Compound, Symmetry, System, experiment, Functional, Remark, Result
hexagonal ZnTe, #186, "iodine incorporated on the tellurium sublattice (I_Te), 1 in 18", -, MACE-MPA-0+D3(BJ) (machine-learned potential), -, substitution energy -0.44 eV
SrB6, Pm-3m, "(110) surface, 8.9 Å film", "SrB6 (Pm-3m): work function 2.845 eV (polycrystal, thermionic effective work function)", DFT (r2SCAN), -, work function 4.90 eV
Pb2F2ClBr, #99, -, -, hybrid DFT (HSE06), -, computed widest gap near the Fermi level 4.105 eV; computed gap between filled and empty levels 4.105 eV
GaAlP2(11-20), #156, 9.6 Å film, -, HSE06@PBE, -, electron affinity 3.63 eV
MoW2O9, #164, -, -, RPBE, doubtful: the gap is so narrow that the bands may be inverted, mean electron effective mass 0.22 electron masses
CaMgTe4, P21/c, -, -, DFT (PBE), -, computed band gap 1.40 eV
GeO2(001), #205, 9.5 Å film, -, PBEsol+D3, doubtful: it includes the strain energy of another functional's geometry, surface energy 1.53 J/m²
Li4GeSiS6, Cm, "neutral Li vacancy (site 1 of 2), 36-atom cell, from the pure elements", -, PET-OMat-S (machine-learned potential), -, formation energy 3.26 eV